Relaxed structures from a DFT study of Fe on Y's site in Y3Al5O12 (Ia-3d)

They can include metastable forms and reference structures, such as a clean host or a free molecule. Learned potentials proposed many of the starting structures, and made any amorphous part.

A periodic cell (Al20FeO48Y11, charge +1, net moment 4 μB), relaxed in HSE06:
80
Lattice="6.0052 6.0052 -6.0052 6.0052 6.0052 6.0052 6.0052 -6.0052 -6.0052" pbc="T T T"
O 11.898 0.468 -10.131
Al 10.596 -0.024 -8.967
Al 9.026 2.996 -9.007
Al 14.944 3.006 -8.976
O 13.201 2.568 -8.635
O 9.446 1.193 -8.412
Al 11.995 3.037 -7.491
O 8.413 3.349 -7.228
O 7.791 -0.36 -6.627
O 11.42 1.794 -6.374
O 6.602 -4.229 -6.346
O 12.592 4.238 -6.333
Al 9.018 -1.493 -6.023
Y 9.028 1.49 -6.032
Al 9.048 4.466 -6.027
Y 15.004 4.516 -6.006
Al 11.996 6.011 -5.992
O 6.604 1.782 -5.66
O 10.258 -0.365 -5.469
O 7.799 5.556 -5.366
O 13.794 6.389 -5.4
O 8.421 -2.624 -4.808
O 14.434 2.678 -4.772
O 9.624 3.346 -4.799
Y 6.055 -2.939 -4.471
Al 5.968 2.983 -4.543
Y 12.024 3.005 -4.493
O 6.384 -0.61 -4.215
O 12.348 0.629 -4.179
O 11.593 5.425 -4.195
O 8.638 1.204 -3.617
O 15.434 4.815 -3.585
O 9.13 7.118 -3.619
O 7.218 3.643 -3.453
O 4.815 2.399 -3.356
O 13.229 8.388 -3.365
Fe 7.505 5.678 -3.331
Y 4.503 0.005 -3.001
Al 7.505 -0.005 -2.992
Y 10.511 -0.011 -3.016
Al 3.021 3.019 -2.999
Al 8.994 2.956 -3.04
Al 10.427 6.049 -3.029
Y 13.514 6.003 -3.006
O 4.774 -2.366 -2.627
O 10.772 2.459 -2.622
O 13.232 3.61 -2.621
O 9.123 4.886 -2.539
O 8.672 -1.175 -2.375
O 2.637 1.221 -2.389
O 5.889 5.39 -1.893
O 6.373 0.615 -1.785
O 11.576 6.603 -1.811
Y 6.032 2.987 -1.492
Al 12.01 3.01 -1.485
Y 11.993 8.983 -1.512
O 8.414 2.666 -1.228
O 3.641 3.383 -1.22
O 9.601 8.64 -1.211
O 4.196 -0.351 -0.605
O 10.249 0.383 -0.546
O 11.375 4.233 -0.385
O 7.821 6.38 -0.436
Y 2.978 1.513 -0.019
Al 9.011 1.519 0.004
Al 6.077 6.039 0.001
Al 11.995 6.008 -0.009
Al 9.026 7.525 0.033
Y 8.962 4.541 0.064
O 11.397 10.217 0.342
O 5.369 1.784 0.377
O 6.596 4.201 0.376
O 10.243 6.384 0.635
O 9.645 2.62 1.228
Al 5.998 2.987 1.507
O 8.631 4.794 2.391
O 4.759 3.541 2.636
Al 7.512 6.019 2.995
O 6.378 5.393 4.205
Al 6.021 5.972 5.957

A periodic cell (Al20FeO48Y11, net moment 5 μB), relaxed in HSE06 with forces of up to 0.10 eV/Å left:
80
Lattice="6.0052 6.0052 -6.0052 6.0052 6.0052 6.0052 6.0052 -6.0052 -6.0052" pbc="T T T"
O 11.832 0.604 -10.152
Al 10.6 0 -9.027
Al 9.026 2.984 -9.017
Al 15.013 3.008 -9.001
O 13.228 2.358 -8.58
O 9.42 1.189 -8.429
Al 11.992 3.008 -7.484
O 8.427 3.331 -7.239
O 7.789 -0.375 -6.622
O 6.603 -4.205 -6.386
O 11.394 1.794 -6.356
O 12.614 4.216 -6.361
Al 9.001 -1.514 -6.016
Al 12.012 0.01 -5.999
Y 9.004 1.49 -6.006
Al 9.023 4.488 -6.037
Y 15.032 4.511 -5.993
Al 6.062 5.984 -5.986
O 6.59 1.772 -5.678
O 7.816 5.625 -5.547
O 10.231 -0.383 -5.438
O 13.801 6.364 -5.395
O 8.394 -2.641 -4.789
O 14.414 2.65 -4.793
O 9.609 3.367 -4.803
Y 6.026 -3.02 -4.509
Al 5.992 2.974 -4.522
Y 11.995 3.019 -4.499
O 6.369 -0.606 -4.226
O 12.38 0.604 -4.219
O 11.596 5.407 -4.207
O 8.668 1.184 -3.628
O 15.431 4.802 -3.603
O 9.223 7.186 -3.554
O 4.774 2.375 -3.382
O 7.199 3.466 -3.385
O 13.231 8.393 -3.38
Y 4.505 0 -3.004
Al 7.508 0 -3.017
Y 10.511 0 -3.002
Al 3.013 3.002 -3.003
Al 8.953 3.022 -3.028
Al 10.424 5.992 -3.006
Y 13.515 6.002 -3.007
Fe 7.512 6.279 -2.713
O 4.814 -2.405 -2.648
O 10.773 2.452 -2.64
O 13.227 3.616 -2.646
O 8.641 -1.216 -2.401
O 2.629 1.208 -2.401
O 9.176 4.877 -2.403
O 6.383 0.603 -1.797
O 5.797 5.459 -1.827
O 11.603 6.586 -1.815
Y 6.034 3 -1.535
Al 12.007 3.012 -1.509
Y 12.017 9.009 -1.514
O 8.414 2.628 -1.205
O 3.619 3.371 -1.221
O 9.628 8.657 -1.212
O 4.238 -0.378 -0.629
O 10.245 0.365 -0.562
O 7.795 6.435 -0.64
O 11.386 4.214 -0.375
Al 5.999 0.002 -0.003
Y 2.975 1.469 -0.003
Al 9.014 1.496 0.005
Y 8.992 4.501 -0.012
Al 11.995 5.998 -0.019
Al 9.033 7.533 0.007
O 5.393 1.784 0.366
O 6.621 4.222 0.359
O 11.411 10.212 0.362
O 10.204 6.362 0.598
O 9.633 2.628 1.209
Al 6.014 2.995 1.486
O 8.646 4.784 2.394
O 4.785 3.574 2.618
Al 7.508 5.994 3.003
O 6.348 5.381 4.185

A periodic cell (Al20FeO48Y11, charge -1, net moment 4 μB), relaxed in HSE06 with forces of up to 0.15 eV/Å left:
80
Lattice="6.0052 6.0052 -6.0052 6.0052 6.0052 6.0052 6.0052 -6.0052 -6.0052" pbc="T T T"
O 11.695 0.626 -10.226
Al 10.579 0.001 -9.025
O 13.229 2.422 -8.609
O 9.398 1.199 -8.424
Al 12.01 3.009 -7.499
O 8.419 3.338 -7.232
O 7.797 -0.368 -6.62
O 6.613 -4.208 -6.392
O 11.394 1.803 -6.363
O 12.614 4.217 -6.358
Al 9.006 -1.511 -6.015
Y 9.012 1.492 -6.008
Al 9.014 4.496 -6.031
Y 15.026 4.507 -6.005
Al 6.038 5.994 -5.981
O 6.6 1.782 -5.668
O 7.799 5.622 -5.527
O 10.227 -0.376 -5.425
O 13.808 6.366 -5.398
O 8.391 -2.631 -4.797
O 14.415 2.655 -4.792
O 9.616 3.368 -4.809
Y 6.025 -3.056 -4.492
Al 6.002 2.985 -4.514
Y 12 3.013 -4.5
O 6.372 -0.594 -4.218
O 12.364 0.61 -4.208
O 11.626 5.407 -4.212
O 8.666 1.192 -3.624
O 15.405 4.798 -3.6
O 9.338 7.222 -3.621
O 4.781 2.387 -3.377
O 7.214 3.494 -3.382
O 13.22 8.394 -3.374
Al 3.012 -3.012 -3.013
Y 4.505 -0.002 -3.003
Al 7.514 -0.001 -3.011
Y 10.509 -0.005 -3.005
Al 3.01 3.001 -2.999
Al 8.977 3.03 -3.02
Al 10.45 6.007 -3.011
Y 13.515 6.003 -3.004
Al 8.994 8.982 -3
Fe 7.526 6.115 -2.806
O 4.799 -2.402 -2.642
O 10.787 2.433 -2.639
O 13.223 3.615 -2.641
O 8.651 -1.212 -2.398
O 2.633 1.208 -2.411
O 9.289 4.827 -2.402
O 6.381 0.597 -1.798
O 5.709 5.42 -1.804
O 11.626 6.59 -1.804
Y 6.024 3.036 -1.532
Al 12.008 3.014 -1.502
Y 12.007 9.007 -1.51
O 8.407 2.632 -1.209
O 3.605 3.358 -1.212
O 9.626 8.644 -1.206
O 4.234 -0.375 -0.619
O 10.227 0.366 -0.597
O 7.791 6.4 -0.553
O 11.404 4.212 -0.358
Al 6.004 0.004 -0.005
Y 2.983 1.466 0.041
Al 9.014 1.503 0.001
Y 8.996 4.521 -0.035
Al 6.018 6.014 -0.013
Al 12.002 5.997 -0.007
Al 9.015 7.517 0.009
O 5.413 1.789 0.35
O 6.617 4.215 0.367
O 11.4 10.208 0.362
O 10.22 6.371 0.606
O 9.607 2.645 1.207
Al 6.005 2.995 1.489
O 8.641 4.79 2.403
O 4.79 3.593 2.624
Al 7.502 6 3.003
O 6.349 5.382 4.191

A periodic cell (Al20FeO48Y11, charge -2, net moment 3 μB), relaxed in HSE06:
80
Lattice="6.0052 6.0052 -6.0052 6.0052 6.0052 6.0052 6.0052 -6.0052 -6.0052" pbc="T T T"
O 11.6 0.626 -10.274
Al 10.591 -0.012 -8.992
O 13.271 2.501 -8.597
O 9.41 1.205 -8.415
Al 12.032 3.016 -7.491
O 8.432 3.343 -7.223
O 7.826 -0.363 -6.616
O 6.621 -4.223 -6.411
O 11.413 1.804 -6.365
O 12.622 4.224 -6.341
Al 9.039 -1.5 -6.012
Al 6.024 -0.014 -5.998
Y 9.036 1.494 -6.003
Al 9.023 4.493 -6.016
Y 15.036 4.51 -5.991
Al 6.021 5.994 -5.997
O 6.624 1.782 -5.664
O 7.783 5.596 -5.5
O 10.243 -0.364 -5.398
O 13.825 6.369 -5.385
O 8.426 -2.592 -4.781
O 14.43 2.666 -4.78
O 9.638 3.366 -4.803
Y 6.078 -3.09 -4.481
Al 6.018 2.98 -4.51
Y 12.017 3.005 -4.494
O 6.398 -0.58 -4.207
O 12.367 0.623 -4.188
O 11.646 5.416 -4.202
O 8.685 1.192 -3.621
O 15.406 4.796 -3.582
O 9.459 7.279 -3.628
O 4.793 2.395 -3.371
O 7.238 3.459 -3.386
O 13.234 8.39 -3.362
Fe 7.533 6.316 -3.334
Al 3.033 -3.008 -3.013
Y 4.52 -0.001 -2.997
Al 7.535 0.003 -2.997
Y 10.526 0.006 -3.004
Al 3.019 3 -2.985
Al 8.998 3.041 -3.001
Al 10.465 5.995 -2.988
Y 13.531 6.005 -2.998
Al 9.026 9.003 -2.987
O 4.814 -2.404 -2.63
O 10.81 2.405 -2.634
O 13.228 3.617 -2.636
O 8.678 -1.196 -2.371
O 2.644 1.209 -2.417
O 9.411 4.761 -2.355
O 6.391 0.58 -1.786
O 11.653 6.587 -1.788
O 5.625 5.357 -1.745
Al 12.015 3.015 -1.498
Y 6.037 3.073 -1.526
Y 12.022 8.999 -1.504
O 8.412 2.621 -1.203
O 3.597 3.343 -1.199
O 9.648 8.647 -1.189
O 4.231 -0.368 -0.595
O 10.229 0.368 -0.609
O 7.809 6.393 -0.446
O 11.45 4.207 -0.337
Y 9.009 4.536 -0.064
Al 6.011 0.015 0.009
Al 9.026 1.508 0.012
Al 6.049 6.008 -0.033
Al 9.03 7.517 0.028
Y 2.967 1.483 0.091
O 5.44 1.798 0.35
O 6.637 4.21 0.39
O 11.404 10.201 0.364
O 10.256 6.379 0.613
O 9.609 2.656 1.209
Al 6.021 2.993 1.5
O 8.655 4.792 2.427
O 4.82 3.618 2.64
Al 7.513 6.004 3.004
O 6.37 5.378 4.204

A periodic cell (Al20FeO48Y11, charge -3), relaxed in HSE06:
80
Lattice="6.0052 6.0052 -6.0052 6.0052 6.0052 6.0052 6.0052 -6.0052 -6.0052" pbc="T T T"
O 11.547 0.681 -10.318
Al 10.591 0.025 -9.034
O 13.219 2.602 -8.643
O 9.383 1.208 -8.423
Al 12.005 3.026 -7.503
O 8.403 3.336 -7.222
O 7.794 -0.354 -6.629
O 6.625 -4.204 -6.407
O 11.378 1.818 -6.367
O 12.616 4.217 -6.34
Al 9.001 -1.498 -6.022
Al 11.998 0.001 -5.999
Y 9.011 1.497 -6.017
Al 9.013 4.498 -6.031
Y 15.031 4.498 -6.004
Al 6.038 6.01 -5.975
O 6.593 1.784 -5.657
O 7.799 5.638 -5.606
O 10.198 -0.357 -5.387
O 13.826 6.346 -5.379
O 8.389 -2.603 -4.806
O 14.425 2.653 -4.788
O 9.639 3.362 -4.822
Y 6.007 -3.078 -4.487
Al 6.021 3.001 -4.502
Y 12.006 3.012 -4.502
O 6.367 -0.57 -4.221
O 12.363 0.646 -4.202
O 11.636 5.418 -4.212
O 8.654 1.198 -3.651
O 9.471 7.313 -3.687
O 15.408 4.8 -3.594
O 4.811 2.409 -3.37
O 7.279 3.545 -3.431
O 13.197 8.379 -3.345
Y 4.501 0.009 -3.013
Al 7.517 -0.003 -3.008
Y 10.509 -0.008 -2.996
Al 3.035 3.009 -2.987
Al 9.019 2.996 -3.006
Al 10.428 6.029 -3.03
Y 13.512 6.001 -2.999
Al 8.975 8.975 -3.01
O 13.224 3.625 -2.651
O 4.767 -2.397 -2.629
O 10.82 2.383 -2.647
O 8.67 -1.181 -2.381
O 2.639 1.218 -2.435
O 9.455 4.723 -2.404
Fe 7.506 5.211 -2.21
O 6.383 0.554 -1.793
O 11.614 6.594 -1.799
O 5.558 5.405 -1.721
Al 12.017 3.017 -1.506
Y 6.125 3.113 -1.487
Y 11.994 9.005 -1.497
O 8.459 2.491 -1.241
O 3.568 3.355 -1.204
O 9.611 8.639 -1.201
O 4.242 -0.377 -0.608
O 10.238 0.334 -0.621
O 7.733 6.432 -0.544
O 11.444 4.204 -0.354
Y 8.888 4.489 -0.113
Al 6.013 0.013 -0.003
Al 9.051 1.465 0.027
Al 11.978 5.987 -0.008
Al 8.992 7.503 0
Y 3.001 1.479 0.072
O 5.448 1.787 0.354
O 11.406 10.207 0.366
O 6.554 4.241 0.509
O 10.202 6.371 0.592
O 9.565 2.646 1.214
Al 5.962 2.974 1.536
O 8.628 4.793 2.446
O 4.776 3.621 2.667
Al 9 3.004 2.988
Al 7.496 6.009 3.003
O 6.343 5.382 4.182

A periodic cell (Al20FeO48Y11, charge -3, net moment 2 μB), relaxed in HSE06:
80
Lattice="6.0052 6.0052 -6.0052 6.0052 6.0052 6.0052 6.0052 -6.0052 -6.0052" pbc="T T T"
O 11.551 0.679 -10.302
Al 10.577 0.025 -9.022
O 13.218 2.559 -8.635
O 9.371 1.22 -8.428
Al 12.005 3.02 -7.5
O 8.402 3.339 -7.221
O 7.801 -0.357 -6.629
O 6.623 -4.211 -6.401
O 11.37 1.823 -6.356
O 12.617 4.215 -6.343
Al 9.005 -1.5 -6.014
Al 11.991 0.012 -5.977
Y 9.012 1.495 -6.018
Al 9.013 4.496 -6.026
Y 15.027 4.506 -6.004
Al 6.035 6.004 -5.964
O 6.592 1.77 -5.68
O 7.798 5.63 -5.567
O 10.196 -0.361 -5.366
O 13.825 6.355 -5.386
O 8.389 -2.61 -4.8
O 14.427 2.676 -4.774
O 9.648 3.352 -4.83
Y 6.004 -3.074 -4.486
Al 6.011 2.973 -4.516
Y 12.004 3.013 -4.499
O 6.373 -0.58 -4.222
O 12.344 0.644 -4.177
O 11.647 5.425 -4.224
O 9.465 7.294 -3.685
O 8.673 1.172 -3.647
O 15.401 4.806 -3.592
O 7.288 3.44 -3.455
O 4.796 2.403 -3.379
O 13.199 8.385 -3.353
Y 4.503 0.011 -3.016
Al 7.52 -0.012 -3.01
Y 10.508 -0.015 -2.987
Al 3.029 3.013 -2.981
Al 9.029 2.973 -3.021
Al 10.441 6.017 -3.03
Y 13.512 6.004 -3.004
Al 8.977 8.962 -3.004
O 4.772 -2.395 -2.628
O 10.823 2.364 -2.643
O 13.217 3.624 -2.648
O 8.665 -1.197 -2.376
O 2.634 1.217 -2.425
O 9.498 4.685 -2.425
Fe 7.508 5.403 -2.385
O 6.385 0.553 -1.8
O 11.623 6.59 -1.806
O 5.517 5.428 -1.685
Al 12.013 3.01 -1.505
Y 6.11 3.121 -1.511
Y 11.998 9.002 -1.505
O 8.446 2.524 -1.24
O 3.567 3.356 -1.202
O 9.615 8.639 -1.194
O 4.238 -0.378 -0.609
O 10.232 0.341 -0.612
O 11.445 4.202 -0.355
O 7.725 6.456 -0.436
Y 8.903 4.514 -0.118
Al 6.014 0.015 -0.01
Al 9.043 1.483 0.021
Al 11.985 5.983 -0.014
Al 9.003 7.518 0.028
Y 3.005 1.479 0.068
O 5.442 1.791 0.344
O 11.403 10.198 0.366
O 6.564 4.24 0.48
O 10.219 6.381 0.598
O 9.572 2.658 1.209
Al 5.97 2.978 1.521
O 8.627 4.8 2.447
O 4.78 3.612 2.662
Al 9 3.011 2.985
Al 7.492 6.01 3.012
O 6.347 5.375 4.196

A periodic cell (Al20FeO48Y11, charge -3, net moment 4 μB), relaxed in HSE06 with forces of up to 0.13 eV/Å left:
80
Lattice="6.0052 6.0052 -6.0052 6.0052 6.0052 6.0052 6.0052 -6.0052 -6.0052" pbc="T T T"
O 11.646 0.64 -10.269
Al 9.009 -2.983 -8.995
Al 10.59 0.009 -9.036
O 13.226 2.552 -8.627
O 9.445 1.236 -8.452
Al 12.007 3.033 -7.504
O 8.432 3.402 -7.259
O 7.777 -0.423 -6.601
O 6.626 -4.204 -6.392
O 11.408 1.814 -6.381
O 12.608 4.231 -6.349
Y 8.946 1.495 -6.092
Al 9.016 -1.516 -6.005
Al 12.004 0.027 -6.023
Al 9.027 4.506 -6.029
Y 15.04 4.514 -5.999
Al 6.041 5.993 -5.986
O 6.579 1.755 -5.61
O 7.802 5.624 -5.547
O 10.21 -0.368 -5.406
O 13.815 6.377 -5.413
O 8.407 -2.629 -4.791
O 14.422 2.661 -4.785
O 9.622 3.368 -4.82
Y 6.028 -3.07 -4.479
Al 5.997 2.993 -4.51
Y 11.992 3.022 -4.503
O 6.372 -0.601 -4.211
O 12.363 0.628 -4.209
O 11.625 5.437 -4.214
O 8.655 1.192 -3.616
O 15.405 4.809 -3.591
O 9.38 7.241 -3.65
O 4.786 2.414 -3.364
O 7.241 3.503 -3.409
O 13.24 8.421 -3.436
Y 4.506 0.006 -3.008
Al 7.516 -0.006 -3.005
Y 10.51 -0.015 -3.014
Al 9.003 2.994 -3.031
Al 10.429 6.002 -3.018
Al 8.991 8.965 -2.991
Y 13.512 6.077 -2.94
Fe 7.506 5.718 -2.748
O 4.785 -2.373 -2.641
O 10.806 2.387 -2.636
O 13.215 3.604 -2.64
O 8.667 -1.193 -2.382
O 2.639 1.216 -2.424
O 9.423 4.718 -2.384
O 6.378 0.587 -1.799
O 11.567 6.574 -1.78
O 5.586 5.376 -1.745
Al 12.008 3.012 -1.5
Y 6.055 3.093 -1.527
Y 12.071 8.933 -1.515
O 8.404 2.599 -1.222
O 3.588 3.347 -1.205
O 9.604 8.639 -1.2
O 4.241 -0.357 -0.608
O 10.234 0.371 -0.602
O 7.769 6.409 -0.508
O 11.409 4.2 -0.346
Y 8.957 4.526 -0.097
Al 6.017 0.02 0.006
Al 9.024 1.504 0.004
Al 11.992 5.983 0
Al 9.004 7.516 0.012
Y 2.988 1.476 0.065
O 5.422 1.809 0.332
O 6.601 4.236 0.387
O 11.409 10.206 0.361
O 10.211 6.371 0.613
O 9.61 2.667 1.188
Al 5.991 3.009 1.485
O 8.639 4.809 2.394
O 4.791 3.593 2.629
Al 9.019 3.017 2.972
Al 7.502 6.012 2.996
O 6.357 5.407 4.186

A periodic cell (Al20FeO48Y11, charge +2, net moment 7 μB), relaxed in HSE06:
80
Lattice="6.0052 6.0052 -6.0052 6.0052 6.0052 6.0052 6.0052 -6.0052 -6.0052" pbc="T T T"
O 11.963 0.548 -9.942
Al 10.528 0.03 -9.033
O 13.295 2.758 -8.536
O 9.398 1.215 -8.427
Al 11.907 3.086 -7.428
O 8.42 3.346 -7.239
O 7.793 -0.36 -6.613
O 11.399 1.793 -6.371
O 6.587 -4.243 -6.329
O 12.579 4.243 -6.309
Al 9.069 4.46 -6.055
Al 9.012 -1.494 -6.011
Y 8.999 1.489 -6.018
Y 15.001 4.5 -5.987
Al 11.996 6.012 -5.978
O 6.606 1.798 -5.638
O 10.235 -0.364 -5.404
O 7.819 5.572 -5.434
O 13.792 6.381 -5.404
O 8.431 -2.653 -4.809
O 14.423 2.647 -4.795
O 9.611 3.35 -4.797
Y 6.015 -2.933 -4.519
Al 5.981 3.012 -4.522
Y 12.021 3.01 -4.47
O 6.36 -0.609 -4.235
O 12.357 0.625 -4.171
O 11.607 5.424 -4.188
O 8.635 1.202 -3.59
O 15.416 4.818 -3.634
O 9.179 7.135 -3.603
Fe 7.7 5.656 -3.492
O 4.815 2.398 -3.359
O 7.203 3.693 -3.404
O 13.228 8.394 -3.371
Y 4.488 0.016 -3.036
Al 7.476 0.002 -3.017
Y 10.514 0.003 -3.008
Al 3.022 3.017 -3.017
Al 9.029 2.976 -3.004
Al 10.456 6.022 -2.99
Y 13.503 6.011 -3.004
Al 9.091 8.978 -3.028
O 4.783 -2.389 -2.651
O 10.794 2.402 -2.62
O 13.239 3.601 -2.624
O 9.257 4.814 -2.481
O 8.583 -1.254 -2.407
O 2.639 1.226 -2.384
O 6.36 0.6 -1.793
O 11.611 6.619 -1.799
O 5.503 5.312 -1.683
Y 6.055 2.915 -1.487
Al 12.021 2.99 -1.491
Y 12.024 8.992 -1.501
O 8.402 2.632 -1.228
O 3.653 3.408 -1.231
O 9.638 8.641 -1.226
O 4.216 -0.361 -0.622
O 10.235 0.358 -0.56
O 7.744 6.385 -0.559
O 11.401 4.214 -0.383
Y 3.005 1.515 -0.044
Al 9.007 1.505 0.002
Y 8.958 4.525 -0.013
Al 11.991 6.014 -0.017
Al 8.991 7.508 -0.024
Al 6.046 6.038 0.083
O 5.37 1.785 0.382
O 6.611 4.205 0.364
O 11.417 10.251 0.366
O 10.203 6.368 0.585
O 9.652 2.621 1.207
Al 6.021 2.994 1.497
O 8.636 4.798 2.381
O 4.797 3.58 2.629
Al 9.006 2.999 2.979
Al 7.52 6.011 3.005
O 6.376 5.395 4.202
Al 6.019 5.976 5.936

A periodic cell (Al20FeO48Y11, charge +3, net moment 4 μB), relaxed in DD-RSH-CAM with forces of up to 0.12 eV/Å left:
80
Lattice="6.0052 6.0052 -6.0052 6.0052 6.0052 6.0052 6.0052 -6.0052 -6.0052" pbc="T T T"
O 11.877 0.395 -10.064
Al 10.481 0.021 -9.07
Al 9.022 -2.98 -9.015
Al 9.027 2.988 -9.009
O 13.282 2.504 -8.616
O 9.387 1.209 -8.448
Al 12.03 2.988 -7.492
O 8.441 3.353 -7.233
O 7.796 -0.358 -6.609
O 11.408 1.773 -6.354
O 6.586 -4.244 -6.335
O 12.591 4.214 -6.344
Al 9.101 4.471 -6.071
Al 8.993 -1.493 -6.008
Al 6.013 -0.016 -6.014
Y 8.97 1.507 -6.01
Y 14.978 4.535 -6.005
Al 12.005 5.994 -5.99
Al 11.897 0.01 -5.864
O 6.573 1.779 -5.661
O 10.185 -0.353 -5.386
O 7.86 5.594 -5.448
O 13.784 6.394 -5.425
O 8.427 -2.646 -4.815
O 14.455 2.668 -4.776
O 9.581 3.386 -4.778
Y 6.095 -2.964 -4.464
Al 5.936 2.962 -4.547
Y 12.032 3.023 -4.492
O 6.382 -0.6 -4.216
O 12.397 0.593 -4.201
O 11.624 5.39 -4.192
O 9.476 7.289 -3.672
O 8.628 1.23 -3.597
O 15.381 4.813 -3.622
Fe 7.517 5.462 -3.606
O 4.799 2.392 -3.356
O 7.168 3.607 -3.424
O 13.219 8.424 -3.374
Al 8.97 -2.878 -2.965
Y 4.522 -0.035 -2.996
Al 7.498 0.017 -3.006
Y 10.502 0.028 -2.964
Al 9.013 2.942 -3.026
Al 10.524 5.97 -2.974
Y 13.506 6.015 -2.997
O 4.818 -2.428 -2.639
O 10.779 2.475 -2.628
O 13.236 3.576 -2.613
O 9.096 5.033 -2.528
O 8.664 -1.142 -2.388
O 2.65 1.21 -2.404
O 6.377 0.611 -1.784
O 11.624 6.579 -1.787
O 5.515 5.372 -1.706
Y 6.042 2.876 -1.477
Al 12.015 2.996 -1.478
Y 12.022 9.006 -1.524
O 8.438 2.681 -1.232
O 3.65 3.424 -1.23
O 9.621 8.661 -1.216
O 4.231 -0.342 -0.622
O 10.231 0.377 -0.544
O 11.389 4.212 -0.37
O 7.737 6.466 -0.349
Y 2.982 1.536 -0.136
Al 9 1.513 -0.005
Y 9.026 4.465 0.085
Al 9.136 7.597 0.057
O 6.56 4.229 0.347
O 11.434 10.224 0.346
O 5.373 1.784 0.401
O 10.217 6.353 0.59
O 9.626 2.614 1.213
Al 5.993 3.017 1.51
O 8.657 4.788 2.391
O 4.768 3.593 2.64
Al 7.532 5.995 3.007
O 6.378 5.424 4.205
Al 5.987 5.984 5.94

A periodic cell (Al20FeO48Y11, charge +2, net moment 7 μB), relaxed in DD-RSH-CAM:
80
Lattice="6.0052 6.0052 -6.0052 6.0052 6.0052 6.0052 6.0052 -6.0052 -6.0052" pbc="T T T"
O 11.865 0.562 -10.144
Al 10.614 0.013 -8.979
O 13.269 2.693 -8.505
O 9.428 1.201 -8.422
Al 11.854 3.076 -7.411
O 8.436 3.345 -7.225
O 7.781 -0.369 -6.615
O 6.607 -4.223 -6.371
O 11.372 1.784 -6.365
O 12.549 4.231 -6.319
Al 8.98 -1.514 -6.02
Al 11.917 -0.031 -6.015
Y 8.976 1.488 -6.004
Al 9.045 4.471 -6.029
Y 15.021 4.535 -5.994
Al 11.989 6.021 -5.983
O 6.579 1.785 -5.665
O 10.2 -0.383 -5.442
O 7.803 5.562 -5.404
O 13.798 6.368 -5.412
O 8.416 -2.649 -4.794
O 14.479 2.692 -4.778
O 9.6 3.357 -4.788
Y 6.013 -2.964 -4.545
Al 5.972 2.983 -4.539
Y 12.006 3.016 -4.475
O 6.371 -0.61 -4.225
O 12.387 0.582 -4.249
O 11.576 5.444 -4.189
O 8.641 1.197 -3.584
O 15.451 4.822 -3.566
O 9.148 7.169 -3.567
O 4.81 2.398 -3.369
O 7.213 3.61 -3.449
Fe 7.511 5.584 -3.431
O 13.241 8.399 -3.373
Y 4.506 0.006 -2.999
Al 7.496 -0.015 -3.008
Y 10.51 0.001 -3.006
Al 3.028 3.028 -2.99
Al 9.011 2.97 -3.007
Al 10.408 6.034 -2.991
Y 13.514 6 -3.01
Al 15.02 8.985 -3.012
O 4.788 -2.411 -2.665
O 10.793 2.434 -2.633
O 13.229 3.599 -2.643
O 8.634 -1.244 -2.423
O 2.639 1.212 -2.421
O 9.161 4.867 -2.442
O 6.372 0.583 -1.793
O 5.861 5.441 -1.835
O 11.594 6.593 -1.803
Y 6.021 2.994 -1.507
Al 12.023 2.998 -1.506
Y 12.045 9.01 -1.517
O 8.408 2.639 -1.222
O 3.608 3.369 -1.21
O 9.648 8.65 -1.22
O 4.202 -0.364 -0.608
O 10.228 0.373 -0.57
O 11.399 4.2 -0.377
O 7.752 6.513 -0.31
Y 2.99 1.498 -0.015
Al 8.998 1.5 -0.006
Y 9.002 4.466 0.036
Al 12.008 5.998 -0.025
Al 9.167 7.605 0.073
O 5.402 1.796 0.363
O 6.602 4.215 0.354
O 11.421 10.228 0.351
O 10.229 6.345 0.59
O 9.623 2.627 1.196
Al 6.036 2.989 1.487
O 8.647 4.786 2.391
O 4.815 3.564 2.618
Al 3.097 2.995 2.971
Al 7.52 6.002 2.984
O 6.373 5.426 4.196
Al 6.005 6.003 5.969

A periodic cell (Al20FeO48Y11, net moment 5 μB), relaxed in DD-RSH-CAM with forces of up to 0.14 eV/Å left:
80
Lattice="6.0052 6.0052 -6.0052 6.0052 6.0052 6.0052 6.0052 -6.0052 -6.0052" pbc="T T T"
O 11.853 0.596 -10.146
Al 10.609 0.003 -9.03
Al 9.027 2.983 -9.017
O 13.218 2.379 -8.574
O 9.422 1.185 -8.447
Al 11.985 3.014 -7.479
O 8.445 3.325 -7.239
O 7.793 -0.375 -6.61
O 6.589 -4.201 -6.386
O 11.405 1.798 -6.351
O 12.597 4.215 -6.354
Al 9.001 -1.518 -6.016
Al 12.011 0.01 -5.999
Y 9.003 1.487 -6.004
Al 9.026 4.489 -6.045
Y 15.037 4.514 -5.987
Al 6.067 5.981 -5.989
O 6.571 1.771 -5.685
O 7.82 5.629 -5.597
O 10.228 -0.384 -5.457
O 13.803 6.36 -5.405
O 8.403 -2.646 -4.79
O 14.429 2.656 -4.794
O 9.591 3.368 -4.807
Y 6.023 -3.017 -4.511
Al 5.99 2.965 -4.521
Y 11.988 3.023 -4.497
O 6.369 -0.59 -4.222
O 12.375 0.589 -4.22
O 11.59 5.421 -4.204
O 8.678 1.174 -3.617
O 15.436 4.806 -3.588
O 9.209 7.185 -3.53
O 4.772 2.386 -3.378
O 7.196 3.413 -3.381
O 13.229 8.405 -3.378
Al 9.01 -2.995 -2.995
Y 4.505 -0.001 -3.004
Al 7.512 -0.001 -3.018
Y 10.509 -0.005 -3.006
Al 3.013 3.001 -3.003
Al 8.947 3.018 -3.029
Al 10.413 5.989 -3.004
Y 13.513 6.002 -3.006
O 4.815 -2.415 -2.65
Fe 7.52 6.327 -2.676
O 10.776 2.469 -2.642
O 13.223 3.604 -2.649
O 8.643 -1.218 -2.415
O 2.625 1.203 -2.417
O 9.162 4.876 -2.409
O 6.385 0.589 -1.801
O 5.817 5.487 -1.833
O 11.598 6.567 -1.818
Y 6.039 2.995 -1.536
Al 12.006 3.015 -1.509
Y 12.018 9.012 -1.516
O 8.427 2.626 -1.2
O 3.6 3.366 -1.22
O 9.616 8.665 -1.206
O 4.239 -0.375 -0.619
O 7.803 6.442 -0.623
O 10.244 0.362 -0.541
O 11.4 4.214 -0.372
Al 5.998 0.001 -0.004
Y 2.974 1.468 -0.011
Al 9.014 1.495 0.009
Y 8.991 4.499 -0.013
Al 11.995 5.997 -0.02
Al 9.036 7.537 0.01
O 5.413 1.785 0.36
O 6.611 4.221 0.354
O 11.427 10.207 0.363
O 10.202 6.361 0.586
O 9.618 2.632 1.209
Al 6.016 2.994 1.483
O 8.648 4.787 2.408
O 4.789 3.554 2.617
Al 7.504 5.991 3
O 6.338 5.393 4.175
